Calculated properties

With r²SCAN, we obtain for alpha-CuInSe$_{2}$ a cell volume per atom of 25 A^3/atom. Measurements on CuInSe2 (I-42d) find a volume of 24.26 Å³/atom (diffraction).
Calculations on the S$_{\mathrm{N}}$ defect (next to 3 In and 3 Sc) in ordered Sc$_{0.75}$In$_{0.25}$N (No. 166) (substitution level 1/16) with GGA-PBEsol yield a computed maximum gap around the Fermi energy of 0.470 eV and a computed energy gap between occupied and unoccupied states of 0.000 eV.
Calculations on alpha-TiO (No. 12) with GGA-PBEsol yield a smallest interatomic separation of 1.971 Å.
With LAK, we obtain for the As$_{\mathrm{Si}}$ defect (next to 3 Mn and 6 Sc) in ScMnSi (No. 189) (16.7% As doping) a density of electronic states g(E) within roughly 0.4 eV on either side of the Fermi level of 0.534 states/eV per atom, an electron spin polarization in an energy window around E$_{F}$ of -15.46 %, a total spin magnetic moment of the cell of 14.94 μB and a max. atomic spin moment m$_{s}$ of 3.002 μB.
Calculations on a (11$\bar{2}$0) surface slab of Cs$_{2}$O (approximately 8 Å thick, with Rb on the outermost Cs sites) with PBE+D3(BJ) yield an ionization potential (IP) of 1.8 eV.
Calculations on the C$_{\mathrm{N}}$ defect (next to 3 Si) in ordered Ge$_{1.5}$Si$_{1.5}$N$_{4}$ (No. 174) (6.25% C doping) with r²SCAN yield a total spin magnetic moment of the cell of 1 μB and a max. atomic spin moment m$_{s}$ of 0.394 μB.
With r²SCAN, we obtain for CoNiGe2 (Pmc21) a unit-cell parameter a of 3.386 Å, a b lattice parameter of 5.905 Å, a unit-cell parameter c of 5.229 Å, a mass per unit volume of 8.350 g/cm³, a ⟨d$_{NN}$⟩ of 2.318 Å and a smallest interatomic separation of 2.313 Å.
With GGA-PBE, we obtain for the half-Heusler TiPtGe(110) surface (10.6 Å thick film) a surface energy of 1.9 J m-2.
Calculations on HfCo$_{2}$ (No. 227) with GGA-PBEsol yield a unit-cell parameter a of 6.769 Å. When it is measured, a = 6.908 Å (MgCu2 type).
Calculations on the (110) surface plane of chromatite (CaCrO$_{4}$) (5.2 Å thick film) with WC (remark: doubtful) yield a computed E$_{g}$ (direct) of 2.637 eV.
With GGA-PBEsol, we obtain for the Al$_{\mathrm{Mg}}$ defect in MgZn$_{2}$O$_{3}$ (No. 119) (-2.4% biaxial strain in the (001) plane, 1/5 doping) a unit-cell parameter a of 3.160 Å, a unit-cell parameter c of 13.98 Å, a mean distance between the dopant and its 4 nearest neighbours of 1.791 Å and a volumetric strain based on volume per atom of -0.117 %.
Calculations on a neutral Li interstitial in CdCaO2 (P-4m2) (32-atom cell, from the pure elements) with GGA-PBEsol yield an E$_{f}$ of -1.3 eV.
With GGA-PBE, we obtain for the Va$_{\mathrm{Ge}}^{0}$ defect (site 2 of 5) in Ge$_{5}$C (No. 2) (periodic cell with 24 atoms) a maximum atomic displacement in the host lattice of 0.258 Å.
With r²SCAN, we obtain for SnSi$_{2}$Ge$_{3}$ (No. 36) a modulus of rigidity (Hill average) of 53.25 GPa, a VRH Young's modulus of 128.7 GPa, a maximum zone-centre vibrational frequency of the computational cell of 407.1 cm⁻¹, a mixing enthalpy with respect to P63mc SiGe and P63mc SnGe of 10.54 meV atom⁻¹, a Poisson's ratio from the Hill-averaged bulk and shear moduli of 0.208 and an empirically estimated Vickers hardness of 8.040 GPa.
Calculations on Ta$_{6}$In$_{5}$ (No. 194) with optB88-vdW yield a density of electronic states g(E) within roughly 0.4 eV on either side of the Fermi level of 0.520 states/eV per atom.
With HSEsol, we obtain for the (11-20) surface of In2AlP2As (P3m1) (6.2 Å film) a computed band gap of 1.3 eV.